Simulation summary

When triclinic niobium trisulphide (-0.8% equibiaxial strain in (001)) is calculated with HSE06+D3, the calculated electronic band gap is 1.14 eV. Experiment gives unstrained NbS3 (P-1) a band gap of 1.0 eV (photoconduction edge).
When Li2SrCrO4 in I-42m is calculated with AM05+U, the calculated electronic band gap is 1.88 eV.
We ran r²SCAN+D3(BJ) on Cs4Rb4ZnHgBi4 in #12 (pressure: 1.5 GPa) and found that its calculated electronic band gap is 0.90 eV.
When Hg2Zn2SeTe3 in #156 (lattice fixed to that of Pb2Zn2SeTe3) is calculated with HSE06 hybrid DFT, the calculated electronic band gap is 0.00 eV.
We ran DFT (PBEsol) on Ni3B2 in #71 (uniaxial strain ε = -1% along [001]) and found that its calculated electronic band gap is 0.00 eV.
We ran HSE06 hybrid DFT on Lu2Sc6SbAs7 in #44 (uniaxial strain ε = -1% along [010]) and found that its calculated electronic band gap is 0.00 eV.
When Ni4SnSiO8 in #216 (noncollinear tetrahedral spin configuration) is calculated with DFT-LDA, the calculated electronic band gap is 0.30 eV.
We ran Hartree-Fock on Cd2SnGeP2Sb2 in #5 (lattice fixed to that of Cd2SnGeP2As2) and found that its calculated electronic band gap is 5.76 eV.
When Hf4CoSe8 in C2/m is calculated with HSE06 hybrid DFT, the calculated electronic band gap is 0.00 eV.
We ran HSEsol on CsNa2Sb in #225 and found that its calculated electronic band gap is 1.19 eV.
We ran HSE03 on SrSn2Se3 in Immm (+2.4% uniaxial strain along [010], other dimensions held) and found that its calculated electronic band gap is 0.89 eV.
We ran DFT (PBEsol) on scheelite SrWO4 in I41/a (-1.5% uniaxial strain along [110]) and found that its calculated electronic band gap is 4.31 eV.
When Sc3InN4 in #15 (+3% (001) biaxial strain, out-of-plane dimension fixed) is calculated with DFT (PBEsol), the calculated electronic band gap is 0.89 eV.
When LiYbAg2Sb2 in #164 (-3% equibiaxial strain in (0001)) is calculated with r²SCAN+SOC, the calculated electronic band gap is 0.00 eV.
We ran HSE06+D3(BJ) on Pd5SnTe2 in I4/mmm and found that its calculated electronic band gap is 0.00 eV.
When TaV2Rh3Ni6 in #12 (+3% equibiaxial strain in (100)) is calculated with HSE06 hybrid DFT, the calculated electronic band gap is 0.00 eV.
We ran GW (G0W0@r²SCAN) on MgY2Te4 in #166 (lattice fixed to that of MgBi2Te4) and found that its calculated electronic band gap is 2.04 eV.
We ran HSE06 hybrid DFT on Cs2TlAlCl6 in #225 (-1.5% equibiaxial strain in (111)) and found that its calculated electronic band gap is 4.80 eV.
When delta-tungsten mononitride in #187 (ε = +4.5% along [0001], all other strain components zero) is calculated with HSE06 hybrid DFT, the calculated electronic band gap is 0.00 eV.
We ran LAK on Fe2Si8As3P5 in #1 (P1 ordering, 58% unlike pairs) and found that its calculated electronic band gap is 1.48 eV.
We ran SCAN on Mg7Sn in #187 and found that its calculated electronic band gap is 0.00 eV.
When LiNaBi2Te4 in P2/m is calculated with SOGGA, the calculated electronic band gap is 0.99 eV.
We ran r2SCAN meta-GGA on RuPt2Ni2Ga5 in #99 (pressure: 6 GPa) and found that its calculated electronic band gap is 0.00 eV.
We ran HSE06+D3 on C20H28S4 in #2 and found that its calculated electronic band gap is 2.29 eV.